First-principles data

Calculations on orthorhombic ScMoFe in #74 with SevenNet-0 (machine-learned potential) yield a ΔE$_{f}$ of -0.19 eV/atom. With PET-OMat-S (machine-learned potential), we obtain for VFeCoAg in Pmmm (remark: without LO-TO splitting) a highest-frequency Γ mode without LO–TO splitting of 252 cm⁻¹. Experiment gives NbRu (Pm-3m) a volume of 16.14 Å³/atom (diffraction). With PET-OMat-S (machine-learned potential), we obtain for B2 NbRu in Pm-3m a volume per atom of 16.1 Å³ per atom. Calculations on Hf4TiCr in Amm2 with LDA (remark: doubtful: it includes the strain energy of another functional's geometry) yield a ΔE$_{f}$ of 0.14 eV/atom.